Simulation summary

## CuRh2W (space group Fmmm, #69)
DFT (PBEsol) results
remark: doubtful: it relaxed to a cell whose proportions differ from the given one's by over 8%
electronic density of states near the Fermi level (within about 0.4 eV): 0.495 states/eV per atom

## spinel MgV2O4 (space group Fd-3m), +1.6% uniaxial strain along [001]
DFT-LDA results
remark: not the ground state
electronic density of states near the Fermi level (within about 0.4 eV): 0.719 states/eV per atom
spin polarisation of the electronic states near the Fermi level: 56.23 %
maximum local spin moment: 1.343 Bohr magnetons
measured: MgV2O4 (Fd-3m): ordered moment 0.47 μB (for V, the component along c, at a low temperature, by neutron diffraction, on a single crystal)

## V2TaC3 (space group P-6m2, #187)
DFT (r2SCAN) results
electronic density of states near the Fermi level (within about 0.4 eV): 0.453 states/eV per atom
spin polarisation of the electronic states near the Fermi level: 12.99 %
maximum local spin moment: 0.780 Bohr magnetons

## Ir4SbAs3Te4 (space group Cm, #8)
DFT (PBEsol) results
electronic density of states near the Fermi level (within about 0.4 eV): 0.077 states/eV per atom
highest Gamma-point phonon wavenumber of the calculated cell: 259.5 cm^-1
formation energy referenced to the Pmn21 phases of IrAsTe and IrSbTe: 15.60 meV per atom

## GaB2N2P (space group P3m1, #156)
HSE06+D3(BJ) results
electronic density of states near the Fermi level (within about 0.4 eV): 0.070 states/eV per atom

## ordered TaW0.5Mo0.5 (space group P4/mmm, #123)
DFT-LDA results
electronic density of states near the Fermi level (within about 0.4 eV): 0.742 states/eV per atom

## ReNb2ZrS8 (space group P3m1, #156)
PBEsol+SOC results
electronic density of states near the Fermi level (within about 0.4 eV): 0.591 states/eV per atom
maximum local spin moment: 0.005 Bohr magnetons

## Y3Ru2Ag (space group P4/mmm)
WC results
electronic density of states near the Fermi level (within about 0.4 eV): 0.539 states/eV per atom

## PbZr4Y4Sb3 (space group I4mm, #107)
DFT (r2SCAN) results
electronic density of states near the Fermi level (within about 0.4 eV): 0.757 states/eV per atom
highest Gamma-point phonon wavenumber of the calculated cell: 230.0 cm^-1
formation energy referenced to the P4/nmm phases of YZrPb and YZrSb: 0.227 meV per atom

## ordered LaP0.5Sb0.5 (space group R-3m, #166)
DFT (r2SCAN) results
electronic density of states near the Fermi level (within about 0.4 eV): 0.143 states/eV per atom
highest Gamma-point phonon wavenumber of the calculated cell: 216.4 cm^-1

## V3Ta2HfC6 (space group P4/mmm, #123)
hybrid DFT (HSE06) results
electronic density of states near the Fermi level (within about 0.4 eV): 0.369 states/eV per atom

## Hf3ZrZn2N2 (space group Cm)
r2SCAN+SOC results
electronic density of states near the Fermi level (within about 0.4 eV): 0.383 states/eV per atom

## BiPb4Au4Sb3 (space group P-43m, #215)
hybrid DFT (HSE06) results
remark: doubtful
electronic density of states near the Fermi level (within about 0.4 eV): 0.239 states/eV per atom

## NbMo2W (space group Ama2)
vdW-DF3-opt1 results
electronic density of states near the Fermi level (within about 0.4 eV): 0.760 states/eV per atom

## Ti2Co3NiAl6 (space group I4mm)
OFR2 results
electronic density of states near the Fermi level (within about 0.4 eV): 0.612 states/eV per atom

## PbSn2Si (space group C2/m, #12)
DFT-LDA results
electronic density of states near the Fermi level (within about 0.4 eV): 0.158 states/eV per atom
highest Gamma-point phonon wavenumber of the calculated cell: 339.3 cm^-1

## ordered ZrTe0.25Se1.75 (space group P3m1, #156)
DFT-LDA results
electronic density of states near the Fermi level (within about 0.4 eV): 0.171 states/eV per atom

## ZnV3Nb2 (space group Amm2, #38)
DFT (PBEsol) results
electronic density of states near the Fermi level (within about 0.4 eV): 1.164 states/eV per atom
modulus of rigidity (Hill average): 36.14 GPa
Young's modulus (Voigt–Reuss–Hill average): 101.4 GPa
highest Gamma-point phonon wavenumber of the calculated cell: 279.0 cm^-1
formation energy referenced to the Cmmm phases of V5Zn and Nb5Zn: 47.44 meV per atom
Poisson's ratio (Voigt–Reuss–Hill average): 0.402

## TaNbMo10 (space group C2/m)
rVV10 results
electronic density of states near the Fermi level (within about 0.4 eV): 0.547 states/eV per atom

## 4Hb-TaS2, ε_biax = +1% in the (0001) plane
WC results
electronic density of states near the Fermi level (within about 0.4 eV): 0.541 states/eV per atom

## Ca4TeSBr2 (space group P2/m, #10)
LDA (VWN) results
electronic density of states near the Fermi level (within about 0.4 eV): 0.500 states/eV per atom

## NbTi7C4 (space group R3m, #160)
TM results
electronic density of states near the Fermi level (within about 0.4 eV): 0.580 states/eV per atom

## hP12-WB2 (space group P63/mmc)
r2SCAN+rVV10 results
electronic density of states near the Fermi level (within about 0.4 eV): 0.257 states/eV per atom

## RhCu2Ag2 (space group C2/m)
OFR2 results
electronic density of states near the Fermi level (within about 0.4 eV): 0.635 states/eV per atom

## Zn8Pt2NbTa (space group C2/m, #12)
rev-vdW-DF2 results
electronic density of states near the Fermi level (within about 0.4 eV): 0.561 states/eV per atom

## Fe4Y2SiGe3 (space group Amm2, #38)
GAM results
remark: doubtful: it relaxed to a cell whose proportions differ from the given one's by over 8%
electronic density of states near the Fermi level (within about 0.4 eV): 0.555 states/eV per atom
spin polarisation of the electronic states near the Fermi level: -32.39 %
maximum local spin moment: 2.697 Bohr magnetons
formation energy referenced to the I4/mmm phases of YFe2Ge2 and YFe2Si2: -22.56 meV per atom

## TaTiGe (space group P4/nmm, #129)
DFT-LDA results
electronic density of states near the Fermi level (within about 0.4 eV): 0.641 states/eV per atom

## Ga5InN5Sb (space group P3m1, #156)
hybrid DFT (HSE06) results
electronic density of states near the Fermi level (within about 0.4 eV): 0.083 states/eV per atom

## Ni2RuGe3 (space group P4/mmm, #123)
DFT (PBEsol) results
electronic density of states near the Fermi level (within about 0.4 eV): 0.425 states/eV per atom
highest Gamma-point phonon wavenumber of the calculated cell: 241.5 cm^-1

## CsCl-type LaTl (space group Pm-3m)
DFT (PBEsol) results
electronic density of states near the Fermi level (within about 0.4 eV): 0.893 states/eV per atom

## Al3Mg3Sb3SO2 (space group Cm, #8)
DFT-LDA results
remark: doubtful: the cell's symmetry or starting geometry may have kept it from a lower structure
electronic density of states near the Fermi level (within about 0.4 eV): 0.112 states/eV per atom

## AlIn2N2Sb (space group P3m1, #156)
HISS results
remark: doubtful
electronic density of states near the Fermi level (within about 0.4 eV): 0.115 states/eV per atom